Simulation summary

DD-RSH-CAM run on ordered MgSn0.5Si0.5N2 (space group P2221), phosphorus-on-nitrogen substitution (next to 2 Si), 6.25% P-doped finished: calculated largest energy gap near the Fermi level = 2.578 eV, calculated E_LUMO − E_HOMO = 2.578 eV
DD-RSH-CAM run on Cs3GeF7 (space group P4/mbm) finished: calculated largest energy gap near the Fermi level = 10.86 eV, calculated E_LUMO − E_HOMO = 10.86 eV
HSE06 hybrid DFT run on Bi2OS2 (space group Ibam), antimony-on-bismuth substitution, 1-in-12 replacement (remark: doubtful: the cells may differ in a second way, such as a distortion that only some of them made, so their differences needn't come from the stated change) finished: calculated largest energy gap near the Fermi level = 2.263 eV, calculated E_LUMO − E_HOMO = 2.263 eV [experiment: Bi2OS2 (P4/nmm): optical gap 0.99 eV (from a Tauc plot that assumes a direct transition, at an unstated temperature, by diffuse reflectance, on a powder)]
HISS run on Si (space group P2221), neutral Si vacancy (site 5 of 7), 72-atom cell finished: calculated largest energy gap near the Fermi level = 1.215 eV, calculated E_LUMO − E_HOMO = 1.215 eV [experiment: undoped Si (phase not stated): band gap 1.12 eV (indirect, intrinsic)]